Computed values

compound	symmetry	theory	r²SCAN bandgap including SOC [eV]	experimental value
ThOS	P4/nmm	r²SCAN + spin-orbit coupling	1.41	optical gap 2.22 eV (at an unstated temperature, by optical absorption, on a single crystal)
Pb2SiS4	P21/c	r²SCAN + spin-orbit coupling	2.07	-
C18H12BrNO3	P1	r²SCAN + spin-orbit coupling	2.30	-
CsPbNpO6	Imma	r²SCAN + spin-orbit coupling	0.85	-
Ag2BiGaS4	Pmn21	r²SCAN + spin-orbit coupling	1.16	-
Yb(BH4)2	P42/m	r²SCAN + spin-orbit coupling	0.61	-
JBW zeolite SiO2	-	r²SCAN + spin-orbit coupling	6.17	SiO2 (phase not stated): band gap 9.0 eV (indirect)
Al2Ge2O7	P21/c	r²SCAN + spin-orbit coupling	4.28	-
C6H10BF4N3O2	P21	r²SCAN + spin-orbit coupling	4.94	-
double perovskite Sr2LuNbO6	-	r²SCAN + spin-orbit coupling	3.44	-
Ca3SeO6	P21/c	r²SCAN + spin-orbit coupling	3.49	-
Cs2RbBiF6	Fm-3m	r²SCAN + spin-orbit coupling	4.47	-
AgInBr4	P-42c	r²SCAN + spin-orbit coupling	2.42	-
NaLi3SiO4	I41/a	r²SCAN + spin-orbit coupling	5.44	-
K3NbS4	Pnma	r²SCAN + spin-orbit coupling	2.69	-
KPSeS2	Immm	r²SCAN + spin-orbit coupling	1.54	-
Li4ThSe4	C2/m	r²SCAN + spin-orbit coupling	2.49	-
Y4Ga2O9	P21/c	r²SCAN + spin-orbit coupling	4.28	-
Rb2Al2O(OH)6	Aea2	r²SCAN + spin-orbit coupling	5.18	-
Fr2KGa3F12	R-3m	r²SCAN + spin-orbit coupling	6.41	-
NaTl2AlF6	R-3m	r²SCAN + spin-orbit coupling	4.91	-
LiGaH4	Cmcm	r²SCAN + spin-orbit coupling	5.06	-
C4H8F4O2Te	C2/c	r²SCAN + spin-orbit coupling	4.13	-
AgBiOSe	P4/nmm	r²SCAN + spin-orbit coupling	0.54	band gap 0.96 eV (powder, optical characterization)